Computed values

chalcopyrite copper aluminum ditelluride / HSE06 / calculated smallest direct gap: 2.211 eV [lab value: band gap = 2.06 eV (approximate)]
C2H6Cd (P2_1/c), pressurized to 2 GPa / r2SCAN+D3(BJ)-ATM / calculated smallest direct gap: 4.269 eV
C12H10Br2ZnN2O4 (P-1) / r2SCAN+D3(BJ) / calculated smallest direct gap: 2.504 eV
barium zirconium nitride (BaZrN2) (P4/nmm) / PBEsol / calculated smallest direct gap: 0.937 eV [lab value: smallest direct gap = 1.99 eV (298 K, diffuse reflectance)]